{"compound": "Ca3 F2 Sn1", "space_group": "Cmcm", "system": "under 1 GPa pressure", "method": "r2SCAN", "remark": "doubtful", "electron effective mass m* [m_e]": 0.67}
{"compound": "B1 Ga2 In1 P4", "space_group": "Imm2", "method": "GFN1-xTB (tight binding)", "energy per atom referenced to the Amm2 atomic arrangement [meV atom⁻¹]": -19.52}
{"compound": "Ge1 Mn1 Ni1", "space_group": "P63/mmc", "system": "+−+− spin arrangement", "method": "rVV10", "net magnetic moment μ [Bohr magnetons per atom]": 0.00}
{"compound": "distrontium iridium tetroxide", "space_group": "P4/mmm", "system": "-1% (100) biaxial strain", "method": "HLE16", "highest spin magnetic moment among all atomic sites [Bohr magnetons]": 1.624, "measured": "Sr2IrO4 (I41/acd): ordered moment 0.208 μB (for Ir, at 4 K, by neutron diffraction, on a single crystal)"}
{"compound": "zinc telluride", "space_group": "P63/mmc", "method": "r2SCAN", "remark": "doubtful: it relaxed to a cell whose proportions differ from the given one's by over 8%", "theoretical minimum direct band gap [eV]": 0.300, "measured": "ZnTe (cubic, F-43m): band gap 2.25 eV (300 K)"}
{"compound": "Au2 In1 Zr3", "space_group": "P4/mmm", "system": "uniaxially strained by -1% along [001]", "method": "r2SCAN", "volume [Å³/atom]": 20.3}
{"compound": "Au2 Bi1 Sr2", "space_group": "Immm", "method": "HSE06", "volume [Å³/atom]": 28.9}
{"compound": "ordered Al0.5Ga0.5B2", "space_group": "Immm", "method": "LDA (VWN)", "DOS near E_F (about ±0.2 eV) [states/eV per atom]": 0.135}
{"compound": "theta-Al2Cu", "system": "-1.2% (100) biaxial strain", "method": "r2SCAN", "DOS near E_F (about ±0.2 eV) [states/eV per atom]": 0.307, "strain energy per atom [meV atom⁻¹]": 2.936, "direction-averaged in-plane stress σ_ip (positive for tension) [GPa]": -2.926}
{"compound": "Pd1 Pt1 Tl1 Zr1", "space_group": "F-43m", "method": "HSE06", "remark": "doubtful: it includes the strain energy of another functional's geometry", "formation energy per atom [eV atom⁻¹]": -0.74}
{"compound": "ditungsten pentoxide", "space_group": "C2/c", "system": "-1% (001) biaxial strain", "method": "r2SCAN", "a-axis lattice constant [Å]": 12.61, "b-axis length [Å]": 4.793, "c-axis lattice parameter [Å]": 5.482, "ρ [g cm⁻³]": 9.167, "mean NN distance [Å]": 1.884, "minimum distance from W to its nearest neighbors [Å]": 1.849}
{"compound": "As1 Nd1 P1 Ru2", "space_group": "I4mm", "method": "HSE06", "DOS near E_F (about ±0.2 eV) [states/eV per atom]": 0.864, "spin polarisation near the Fermi level [%]": 64.36, "highest spin magnetic moment among all atomic sites [Bohr magnetons]": 3.431}